Calculated properties

orthorhombic Si₂CN₄ in Aea2 (+0.75% [001]/[100] shear strain) was studied in DFT-HSE06, where its theoretical band gap equals 5.77 eV.

monoclinic Ir₂Rh₂Cu in Cm was studied in DFT-r2SCAN, where its density equals 16.04 g/cm³, its mean distance to the nearest neighbour equals 2.657 Å, its lattice constant a equals 8.452 Å, its lattice constant b equals 3.785 Å, its lattice constant c equals 5.980 Å and its β of the conventional cell equals 135.0 °.

Within HISS, Ag4I3Br in I-42m is found to have a theoretical smallest direct gap of 2.909 eV.

Within DFT-HSE06, orthorhombic Mo₂AlNi in Cmmm (remark: doubtful) is found to have a density of states within about 0.2 eV of the Fermi level of 0.332 states/eV per atom.

LiBrF2 in R-3m was studied in DFT-PBEsol, where its volume equals 15.1 Å³ per atom.

Within rVV10, hexagonal titanium diselenide (TiSe₂) in P6₃mc (-0.8% (0001) biaxial strain) is found to have a lowest optical phonon at the zone centre (negative if imaginary) of 20.91 cm⁻¹.

Within DFT-PBEsol, LaAlTa2O8 in Imm2 (remark: without LO-TO splitting) is found to have a top optical phonon of 851 cm⁻¹.

Within LDA+SOC, orthorhombic HgZn₃Te₄ in Amm2 is found to have a lowest optical phonon at the zone centre (negative if imaginary) of 23.41 cm⁻¹.

Within AM05, monoclinic Ca₂LaNbO₆ in C2/m is found to have a hole mass (harmonic mean over directions) of 2.113 m_e.

rhombohedral B₂NAs in R3m was studied in DFT-r2SCAN, where its lowest optical phonon at the zone centre (negative if imaginary) equals 123.9 cm⁻¹.

Within r2SCAN+rVV10, orthorhombic manganese metasilicate (MnSiO₃) in Pmma (remark: not the ground state) is found to have a density of 3.709 g/cm³, a mean distance to the nearest neighbour of 1.709 Å, a lattice constant a of 8.947 Å, a lattice constant b of 2.912 Å, a lattice constant c of 4.503 Å and a mean distance from the Mn site to its 4 nearest neighbours of 2.034 Å. As measured, MnSiO3 (P-1) has a density of 3.72 g/cm³ (298 K).

cubic NbCoSi in F-43m (+4.5% uniaxial deformation along [111]) was studied in DFT-r2SCAN, where its lattice constant a equals 5.639 Å, its density equals 6.679 g/cm³, its mean distance to the nearest neighbour equals 2.412 Å, its shortest distance from Si to its first shell of neighbours equals 2.409 Å, its longest distance from Si to its first shell of neighbours equals 2.538 Å and its mean transverse strain equals -1.132 %.

Within DFT-PBEsol, ZrTa2TiB4 in Pmm2 is found to have a bulk modulus of 246 GPa.

monoclinic Ga₄AlInN₄SbP in Cm was studied in optB86b-vdW (remark: doubtful: it includes the strain energy of another functional's geometry), where its energy of formation equals -0.23 eV per atom.

cubic PdIn₂F₆ in Fm-3m was studied in DFT (LDA), where its volume equals 15.3 Å³ per atom.

rhombohedral magnesium germanium nitride (MgGeN₂) in R3m (+3% biaxial strain parallel to (10-10), zero out-of-plane strain) was studied in N12-SX, where its theoretical smallest direct gap equals 1.332 eV. Experiment gives MgGeN2 (Pna21) a band gap of 4.28 eV (film, optical transmittance).

tetragonal SrNbNO₂ in P4mm (+3% [100]/[001] shear strain) was studied in DFT-r2SCAN, where its static permittivity equals 23.1.

Y2PdN2 in I4/mmm was studied in MACE-MPA-0 (machine-learned potential) (remark: without LO-TO splitting), where its top optical phonon equals 454 cm⁻¹.

Within DFT-r2SCAN, rhombohedral In₅Al₂As₅Bi₂ in R3m is found to have a density of 5.719 g/cm³, a mean distance to the nearest neighbour of 2.606 Å, a lattice constant a of 4.363 Å, a lattice constant c of 75.07 Å and a mean distance from the Bi site to its 4 nearest neighbours of 2.799 Å.

Cd3HgZn2Te6 in P3m1 was studied in HISS+SOC (remark: without LO-TO splitting), where its top optical phonon equals 193 cm⁻¹.

orthorhombic PtGeSi in Imm2 was studied in DFT-PBEsol, where its lowest optical phonon at the zone centre (negative if imaginary) equals -46.07 cm⁻¹.

TiCu3S4 in I-42m was studied in PET-MAD-S 1.6 (machine-learned potential), where its volume equals 18.2 Å³ per atom.

Within BEEF-vdW, trigonal Li₂H₆PtO₆ in P-3 is found to have a theoretical band gap of 2.61 eV.

hexagonal AgCuAl₂O₄ in P-6m2 (-1.2% (0001) biaxial strain) was studied in DFT-r2SCAN (remark: without LO-TO splitting), where its top optical phonon equals 850 cm⁻¹.

Within DFT-HSE06, orthorhombic Ru₃CN₂ in Amm2 is found to have a volume of 10.6 Å³ per atom.

triclinic AgAlGeSeS₃ in P1 was studied in MACE-MPA-0 (machine-learned potential), where its volume equals 23.6 Å³ per atom.

monoclinic Sc₄SiGe₃ in Cm was studied in DFT-r2SCAN, where its density equals 4.700 g/cm³, its mean distance to the nearest neighbour equals 2.653 Å, its lattice constant a equals 8.027 Å, its lattice constant b equals 7.474 Å, its lattice constant c equals 5.402 Å and its β of the conventional cell equals 111.8 °.

Within rev-vdW-DF2, trigonal SnPtS₄ in P3m1 (periodic 1/1 multilayer) is found to have an energy of formation of -0.48 eV per atom.

Within AM05, TaW5Mo2 in I4/mmm is found to have a density of states within about 0.2 eV of the Fermi level of 0.451 states/eV per atom.

TaCo2Ni in P4/mmm was studied in r2SCAN-L, where its net moment equals 0.21 μB per atom.

tetragonal BaSrO₂ in P4/mmm was studied in DFT-r2SCAN, where its mean electronic relative permittivity equals 3.714, its long-wavelength refractive index (mean over directions) equals 1.927 and its birefringence (extraordinary less ordinary index) equals -0.001.

monoclinic BaScCuTe₃ in P2₁/m was studied in DFT-r2SCAN, where its density equals 5.636 g/cm³, its mean distance to the nearest neighbour equals 2.884 Å, its lattice constant a equals 9.140 Å, its lattice constant b equals 4.327 Å, its lattice constant c equals 9.762 Å and its β of the conventional cell equals 106.3 °.